Simulation summary

[DFT (PBEsol)] tetragonal InGaTe₂ [I4/mcm]: a-axis lattice constant = 8.252 Å, unit-cell edge length c = 6.680 Å
[optB88-vdW] (010)-oriented monoclinic HfNb₂TiC₄ surface [C2/m], 7.9 Å thin film: work function φ = 3.98 eV
[PBE+D3(BJ)] monoclinic SiGe₃O₈ [C2], neutral V_O (site 3 of 4), 24-atom host supercell, chemical potentials taken from the elemental phases: ΔE_f = 2.82 eV
[rev-vdW-DF2] D019 YAl3 [P63/mmc], neutral Al-on-Y antisite, 24-atom cell, Y-rich (remark: doubtful: it includes the strain energy of another functional's geometry): ΔE_f = 3.14 eV
[r²SCAN+D3(BJ)] tetragonal ZnInGaTe₄ [I4̄] (remark: doubtful: it includes the strain energy of another functional's geometry): energy of mixing ΔE_mix (reference states: ZnIn₂Te₄ and ZnGa₂Te₄, both in space group I4̄) = 2.955 meV atom⁻¹
[r2SCAN meta-GGA] orthorhombic FeTeSe [Pmn2₁] (remark: doubtful: it includes the strain energy of another functional's geometry): formation energy = -0.16 eV atom⁻¹
[DFT (PBEsol)] (010)-oriented orthorhombic ThReB₄ surface [Cmmm], 9.5 Å thin film: average DOS within approximately ±0.2 eV of the Fermi level = 0.450 states/eV per atom
[DFT (PBEsol)] rhombohedral In₄Te₃ [R3̄m]: formation energy = -0.25 eV atom⁻¹; vs lab value: In4Te3 (Pnnm): formation enthalpy = -235.5 kJ/mol, or -0.3487 eV/atom (powder, 298.15 K, bomb calorimetry of the reaction with Te to InTe)
[DFT (PBE)] C40 TaSi₂ [P6₄22]: a-axis lattice constant = 4.808 Å, unit-cell edge length c = 6.595 Å, density = 8.948 g/cm³, average nearest-neighbour interatomic distance = 2.583 Å, shortest nearest-neighbor distance = 2.566 Å; vs lab value: a = 4.773, c = 6.552 Å (CrSi2 type), density = 9.14 g/cm³ (given as specific gravity)
[PBEsol+D3] trigonal In₄Se₃S [P3m1], neutral V_Se (site 2 of 3), calculated in a cell of 32 atoms (remark: doubtful): calculated widest DOS gap near the Fermi level E_F = 0.394 eV
[DFT (PBE)] tetragonal Mg₂Ag [I4/mmm] (remark: doubtful): average DOS within approximately ±0.4 eV of the Fermi level = 0.223 states/eV per atom
[PET-OMAD-S (machine-learned potential)] tetragonal Hf₃CN₂ [I4/mmm]: mean atomic volume = 11.7 Å^3/atom
[r2SCAN meta-GGA] monoclinic Ga₄Al₂P₅N [C2], Zn_Al, 1 of 6 replaced: substitution energy = 1.78 eV
[PET-MAD-S 1.6 (machine-learned potential)] HfSnS4 [Imma]: polycrystalline shear modulus in the Voigt-Reuss-Hill approximation = 27.60 GPa, Young's modulus (Voigt–Reuss–Hill average) = 68.59 GPa
[HSE06 hybrid DFT] (112̄0)-oriented alpha-AlH₃ surface, 6.6 Å thin film: calculated E_gap = 3.36 eV; vs lab value: bulk AlH3 (R-3c): optical gap = 3.72 eV (powder, UV-vis diffuse reflectance absorption edge)
[DFT (PBE)] Mg6SiSn2 [Immm]: bulk modulus B_0 = 45 GPa
[r²SCAN+D4] Al2SeS [P63mc]: calculated E_gap = 1.52 eV
[HSE06 hybrid DFT] Sc₂AlN₃, (101̄0) thin film, approximately 8 Å thick, {211} in cubic notation: calculated smallest direct gap = 1.661 eV
[HSE06@PBE] InS [R3m], sheet, 1 layer: calculated E_gap = 2.67 eV; vs lab value: bulk InS (orthorhombic, Pnnm): band gap = 2.07 eV (4.2 K)
[DFT (PBEsol)] (010)-oriented monoclinic AgPS₃ surface [C2/m], 6.7 Å thin film: surface energy per unit area = 0.20 J m-2
[DFT (PBE)] tetragonal Pb₂HfTiO₆ [I4mm], neutral V_O (next to 1 Hf), calculated in a cell of 30 atoms: displacement d_max of the most displaced host atom = 0.481 Å
[r2SCAN meta-GGA] tetragonal LaOs₂Si₂ [I4/mmm]: average DOS within approximately ±0.2 eV of the Fermi level = 0.447 states/eV per atom
[DFT-LDA] galena (PbS) [Fm3̄m], (110) surface plane, 10.6 Å thin film: work function φ = 4.42 eV; vs lab value: PbS (Fm-3m): work function = 4.8 eV
[r2SCAN meta-GGA] (112̄0)-oriented hexagonal CaCuP surface [P6₃/mmc], 4.0 Å thin film (remark: doubtful: it includes the strain energy of another functional's geometry): surface energy per unit area = 1.18 J m-2